Calculated properties

When hcp Li (+3.6% isotropic strain within the (11$\bar{2}$0) plane) is calculated with r2SCAN, the cell volume per atom is 22.1 Å³ per atom. In experiments on unstrained Li (P63/mmc), the volume is 21.34 Å³/atom (78 K, diffraction). We ran r2SCAN+rVV10 on FePtPdNi in P2/m (+3% uniaxial strain along [100]) and found that its magnetic moment per atom is 1.20 μ_B/atom. We ran r2SCAN on HfMoN$_{2}$ (hafnium molybdenum nitride) in P$\bar{6}$m2 (remark: doubtful) and found that its Fermi-surface average of v$_{F}$ is 2.743 10⁵ m/s. When ordered Ge$_{0.5}$Si$_{0.5}$O$_{2}$ in P$\bar{4}$2$_{1}$m is calculated with PBEsol, the harmonic average of the effective mass of holes over crystal directions is 1.267 m_e. When Hf3ZrO8 in P1 is calculated with optB88-vdW (remark: doubtful: it includes the strain energy of another functional's geometry), the E$_{f}$ is -3.84 eV per atom. We ran PBE on Sn$_{3}$Ge$_{4}$Si$_{5}$ in P3m1 (-1.5% isotropic strain within the (0001) plane) and found that its cell volume per atom is 24.7 Å³ per atom. When LaNbO4 in I41/a (+2% biaxial strain in the (001) plane, other dimensions held) is calculated with PBEsol (remark: doubtful), the harmonic average of the effective mass of holes over crystal directions is 2.376 m_e. We ran revPBE on PbLaNi$_{2}$S$_{6}$ (lead lanthanum nickel sulfide) in Fm$\bar{3}$m and found that its DOS within ~0.2 eV of E$_{F}$ is 0.637 states/eV per atom. When BaBiO2Cl in Cmcm (+2% biaxial strain in the (001) plane) is calculated with HSEsol, the calculated bandgap energy is 4.39 eV. Experimentally, unstrained BaBiO2Cl (Cmcm) has a band gap of 3.71 eV (powder, UV-vis diffuse reflectance). When CuVSSe in Pmm2 (-0.5% biaxial strain in the (001) plane) is calculated with PBEsol, the magnetic moment per atom is 0.50 μ_B/atom. When GeInSbTe$_{4}$ in I$\bar{4}$m2 is calculated with PBE, the crystal density is 6.098 g/cm³, the mean distance to the closest neighbouring atom is 2.947 Å, the a-axis length is 6.124 Å, the cell parameter along the c axis is 11.90 Å and the mean bond length between the In site and its 6 nearest neighbours is 3.026 Å. Experiment gives GeInSbTe4 (trigonal) a density of 6.4722 g/cm³ (X-ray density from lattice parameters). We ran rev-vdW-DF2 on ordered Ge$_{0.5}$Si$_{0.5}$C in P$\bar{6}$m2 and found that its bulk modulus B$_{0}$ is 85 GPa. When HfTiRu$_{2}$O$_{8}$ (hafnium titanium ruthenium oxide) in P2/m (+1.2% strain applied along the [100] axis) is calculated with PBEsol, the cell volume per atom is 11.0 Å³ per atom. We ran PBEsol on the Ta-Mo-Co compound TaMoCo$_{6}$ in P4/mmm and found that its DOS within ~0.2 eV of E$_{F}$ is 0.937 states/eV per atom. When TiSn$_{2}$SiO$_{8}$ in C2/m is calculated with PBE, the calculated min. direct gap is 1.804 eV. We ran PBE on WVO$_{4}$ (tungsten vanadium oxide) in Cmmm and found that its a-axis length is 6.645 Å, its unit-cell edge length b is 6.853 Å, its cell parameter along the c axis is 2.862 Å, its crystal density is 7.615 g/cm³ and its mean distance to the closest neighbouring atom is 1.966 Å. We ran LDA on Co2C in Pnnm and found that its DOS within ~0.2 eV of E$_{F}$ is 0.881 states/eV per atom. When TaNbV$_{2}$O$_{10}$ (tantalum niobium vanadium oxide) in Pm is calculated with TPSS, the harmonic average of the effective mass of holes over crystal directions is 2.047 m_e. We ran PBE on Föppl-structure LiO (+1.6% strain applied along the [11$\bar{2}$0] axis) and found that its static dielectric constant is 10.5. We ran r2SCAN on SnGeSSe in R3m and found that its m$_{e}$* is 0.26 m_e. We ran PBEsol on Ta$_{5}$NbC$_{2}$N$_{4}$ in Cm (remark: doubtful: it includes the strain energy of another functional's geometry) and found that its E$_{f}$ is -1.02 eV per atom. When hexagonal La2O3 in P-3m1 (+6.75% shear strain between [1-100] and [11-20]) is calculated with WC, the calculated bandgap energy is 3.62 eV. In the lab, unstrained La2O3 (P-3m1) shows a band gap of 6.0 eV (indirect, approximate). We ran MACE-MPA-0 (machine-learned potential) on Ga$_{4}$C (gallium carbide) in R$\bar{3}$m (+0.5% isotropic strain within the (0001) plane) and found that its strain energy per atom is 0.169 meV atom⁻¹ and its mean in-plane stress (negative in compression) is 0.282 GPa. When ZrS$_{2}$ (zirconium sulfide) in Pbcn is calculated with PBEsol, the crystal density is 3.938 g/cm³, the mean distance to the closest neighbouring atom is 2.510 Å, the a-axis length is 5.687 Å, the unit-cell edge length b is 7.282 Å, the cell parameter along the c axis is 18.98 Å and the mean bond length between the S site and its 3 nearest neighbours is 2.542 Å. Measurements on ZrS2 (hexagonal, P-3m1) find a density of 3.82 g/cm³ (298 K). When HfWAlC (hafnium tungsten aluminum carbide) in P$\bar{6}$m2 (at 8 GPa) is calculated with PBE, the DOS within ~0.2 eV of E$_{F}$ is 0.530 states/eV per atom. When the Ti-W-Al compound TiWAl in P$\bar{6}$m2 is calculated with WC, the N(E$_{F}$) is 0.445 states/eV per atom and the Fermi-surface average of v$_{F}$ is 5.066 10⁵ m/s. When In$_{4}$NPAs$_{2}$ in Pm (-2.4% strain applied along the [010] axis) is calculated with PBE, the distance from indium to the furthest atom in its first coordination sphere is 2.642 Å and the mean transverse strain ε$_{trans}$ is 0.704 %. We ran HSE06@PBE on LiGaCl$_{4}$ (lithium gallium chloride) in C2/m and found that its calculated min. direct gap is 4.560 eV. We ran r2SCAN on TiSiO$_{4}$ in C2 (+4.5% strain applied along the [001] axis) and found that its cell volume per atom is 18.4 Å³ per atom. When ordered Cd$_{0.5}$Hg$_{0.5}$Te in R$\bar{3}$m is calculated with PET-MAD-S 1.6 (machine-learned potential), the cell volume per atom is 28.4 Å³ per atom. When Zn$_{4}$ZrP$_{2}$As$_{2}$ in P4/mmm is calculated with PBEsol, the lowest zone-center optical phonon frequency (negative if imaginary) is 39.77 cm⁻¹. We ran MACE-MPA-0 (machine-learned potential) on MnFeNiAl in F-43m and found that its Voigt–Reuss–Hill shear modulus is 77.97 GPa, its Young's modulus (Voigt–Reuss–Hill average) is 200.7 GPa, its c$_{11}$ is 199.7 GPa, its c$_{12}$ is 135.9 GPa, its c$_{44}$ is 139.7 GPa and its Poisson's ratio (Hill) is 0.287.